Calculated properties

Crystal & Symmetry & Case & Method & Volume per atom [Å³/atom] & observed \\
\hline
chalcopyrite CuInTe$_2$ & - & -1.5% biaxial strain in the (110) plane & BEEF-vdW & 31.6 & unstrained CuInTe2 (I-42d): volume = 29.33 Å³/atom (diffraction) \\
V6AlSn & Pm-3 & - & MACE-MPA-0 (machine-learned potential) & 14.6 & - \\